Simulation summary

PBE predicts that BaSrBi₆ (P4/mmm) (-2% [100] uniaxial strain) has a volume of 34 Å³/atom.

r2SCAN gives BaLaFeTiO6 (F-43m) a volume of 12 Å³/atom.

PBEsol predicts that Cu₂GaScO₄ (P3̄m1) (lattice parameters set to Cu₂GaAlO₄ values) (remark: without LO-TO splitting) has a top optical phonon of 836 cm-1.

PBEsol predicts that layered perovskite Sr₂RuO₄ (I4/mmm) (ε_biax = -2.25% in the (001) plane, all other strains zero) has a mean distance to the nearest neighbour of 2.081 Å, a shortest distance from Ru to its first shell of neighbours of 1.873 Å and a longest distance from Ru to its first shell of neighbours of 2.069 Å.

LDA gives VHf₂TaO₈ (P2/m) (remark: doubtful: it includes the strain energy of another functional's geometry) an energy of formation of -3.4 eV/atom.

optB88-vdW gives a sheet of Bi2S3 an ionization energy of 6.6 eV.

PBEsol gives AgIn (P6̄m2) (+2% equibiaxial strain in (112̄0)) a strain normal to the (11-20) plane of -3.535 %.

MACE-MPA-0 (machine-learned potential) predicts that Ni₈Ge₃Si (Imm2) has a volume of 12 Å³/atom.

PBEsol predicts that SnGeSi₂O₈ (Imm2) (-1% equibiaxial strain in (001)) has a longest distance from O to its first shell of neighbours of 2.016 Å and a strain normal to the (001) plane of 0.599 %.

LDA gives PbSc2TiO6 (R32) (at 3 GPa) a volume of 12 Å³/atom.

PBEsol predicts that FePtNi₂ (R3̄m) has a net moment of 1.1 μB/atom.

PET-OMat-S (machine-learned potential) predicts that Si₅Ge₃Sn₂ (R3m) (ε_biax = +1.5% in the (0001) plane, all other strains zero) has an energy relative to the unstrained cell of 5.084 meV/atom and a mean in-plane stress, positive in tension of 2.168 GPa.

LDA gives VMo₂CrN₄ (P6̄m2) a density of states within about 0.2 eV of the Fermi level of 0.448 states/eV per atom.

PBE predicts that Ga2CO (P-6m2) has a density of states within about 0.2 eV of the Fermi level of 0.100 states/eV per atom.

PBE predicts that In3GaO6 (R32) (R32 order with 38% unlike pairs) has a computed band gap of 1.2 eV.

PBE predicts that CdZnO₂ (P3m1) has a volume of 15 Å³/atom.

MACE-MPA-0 (machine-learned potential) gives Sc₂InN₃ (P4/mmm) (+4.5% [001] uniaxial strain) a lowest optical phonon at the zone centre (negative if imaginary) of 83.40 cm⁻¹.

PET-OMat-S (machine-learned potential) predicts that VNbO4 (Cmmm) (+1.5% biaxial strain in the (001) plane) has an energy relative to the unstrained cell of 4.525 meV/atom and a mean in-plane stress, positive in tension of 4.087 GPa.

r2SCAN gives orthorhombic YCrO₃ (-2% equibiaxial strain in (100)) (remark: not the ground state; doubtful) a mean electron mass of 1.63 m_e.

Tersoff (force field) predicts that 2H-SiC (P63mc) (-1% biaxial strain in the (0001) plane) has an energy relative to the unstrained cell of 3.908 meV/atom and a mean in-plane stress, positive in tension of -6.158 GPa.

Measurements on VO2 (P42/mnm) find a volume of 9.77 Å³/atom (diffraction). PBEsol predicts that tetragonal rutile VO₂ has a volume of 10 Å³/atom.

LDA gives Co₄Ge₇Si (C2) (remark: doubtful: it includes the strain energy of another functional's geometry) an energy of formation of -0.2 eV/atom.

PET-OMAD-S (machine-learned potential) gives Ru₄CSi₃ (R3) an energy of formation of -0.3 eV/atom.

PBE gives Li₉Sn₄ (P6₃/mmc) a lattice constant a of 4.745 Å, a lattice constant c of 25.63 Å, a density of 3.571 g/cm³, a mean distance to the nearest neighbour of 2.811 Å, a shortest distance from Sn to its first shell of neighbours of 2.691 Å and a longest distance from Sn to its first shell of neighbours of 3.345 Å.

HSE06 predicts that Cs₂SnPbCl₆ (P4/mmm) (+2% equibiaxial strain in (001)) has a computed smallest direct gap of 1.849 eV.

In the lab, unstrained TiO2 (I41/amd) shows a volume of 11.36 Å³/atom (diffraction). Buckingham (force field) gives anatase (TiO₂) (-1% [110] uniaxial strain) a volume of 11 Å³/atom.

Measurements on Pt (Fm-3m) find a plasma energy of 5.15 eV (Drude fit by eye to infrared optical constants). revPBE gives fcc Pt a density of states within about 0.2 eV of the Fermi level of 1.888 states/eV per atom, a mean Fermi velocity of 4.107 10⁵ m/s, a Drude plasma energy (mean over directions) of 8.491 eV and a resistivity times mean free path, ρλ (mean over directions) of 3.605 10⁻¹⁶ Ω m².

MACE-MPA-0 (machine-learned potential) gives Mn₂Ni₃Au₃ (P4̄m2) a shear modulus (Hill average) of 52.38 GPa, a Young's modulus (Hill average) of 140.5 GPa, an elastic constant C11 of 183.3 GPa, an elastic constant C12 of 140.7 GPa, an elastic constant C13 of 120.4 GPa and an elastic constant C33 of 200.8 GPa.

revPBE gives K₄SnS₄ (P4̄3m) (remark: doubtful) a hole mass (harmonic mean over directions) of 6.673 m_e.

PET-OMat-S (machine-learned potential) predicts that Fe₂SbTe (P6̄m2) has a volume of 18 Å³/atom.

r2SCAN predicts that ZrTaSiGe (Pmm2) has a volume of 17 Å³/atom.

PET-OMAD-S (machine-learned potential) gives Sn₂SeTe (R3̄m) (lattice parameters set to Pb₂SeTe values) a lowest optical phonon at the zone centre (negative if imaginary) of -46.42 cm⁻¹.